{"compound": "Li4Au2GaAs", "space_group": "Cm", "method": "PET-OMat-S (machine-learned potential)", "volume [Å3/atom]": 15}
{"compound": "InSn", "space_group": "C2/m", "method": "PBEsol", "volume [Å3/atom]": 26}
{"compound": "InW", "space_group": "Pm-3m", "method": "PBE", "volume [Å3/atom]": 18}
{"compound": "Ge2CSi3N8", "space_group": "Pm", "method": "SevenNet-l3i5 (machine-learned potential)", "volume [Å3/atom]": 11}
{"compound": "Na3Ag5Se4", "space_group": "P-43m", "method": "LDA", "volume [Å3/atom]": 21}
{"compound": "red copper oxide (Cu2O)", "space_group": "Pn-3m", "method": "PET-OMAD-S (machine-learned potential)", "volume [Å3/atom]": 13, "observed": "volume 12.96 Å³/atom (diffraction)"}
{"compound": "AlGaNP", "space_group": "P3m1", "method": "PBEsol", "volume [Å3/atom]": 15}
{"compound": "TiGeSi", "space_group": "Fdd2", "method": "PET-OMAD-S (machine-learned potential)", "volume [Å3/atom]": 15}
{"compound": "KAg3", "space_group": "Pm-3m", "method": "RPBE", "volume [Å3/atom]": 25}
{"compound": "TiAl4", "space_group": "R-3m", "method": "EAM (force field)", "volume [Å3/atom]": 16}
{"compound": "Si5C3", "space_group": "P3m1", "method": "GFN1-xTB (tight binding)", "volume [Å3/atom]": 14}
{"compound": "hexagonal lutetium sesquioxide", "method": "PBE", "volume [Å3/atom]": 13, "observed": "Lu2O3 (I213): volume 13.94 Å³/atom (diffraction)"}
{"compound": "titanium orthosilicate (TiSiO4)", "space_group": "I-4", "method": "SevenNet-0 (machine-learned potential)", "volume [Å3/atom]": 21}
{"compound": "PbTiCl3I3", "space_group": "P3", "method": "PET-OMat-S+D3(BJ) (machine-learned potential)", "volume [Å3/atom]": 34}
{"compound": "Cd2Zn2SnGe3O12", "space_group": "R3", "method": "PBE", "volume [Å3/atom]": 12}
{"compound": "Al2TaNbO8", "space_group": "Cm", "method": "r2SCAN", "volume [Å3/atom]": 12}